- 2H-SnS2 (P-3m1): r²SCANh isotropic shear modulus 17.3 GPa, polycrystalline Young's modulus E 42.3 GPa, Poisson coefficient ν in the isotropic approximation 0.221, C11 128 GPa, C12 33.2 GPa, C13 4.4 GPa
- double perovskite barium nickel tungstate: PBE mean atomic volume 13 Å³/atom; vs lab value: volume = 13.11 Å³/atom (diffraction)
- marcasite-type ruthenium diphosphide: BEEF-vdW mean atomic volume 15 Å³/atom; vs lab value: volume = 14.42 Å³/atom (diffraction)
- monoclinic CaTe2O5 (#14): r²SCANh (remark: of the electrons alone, at long wavelengths) index of refraction 1.84, birefringence δ 0.155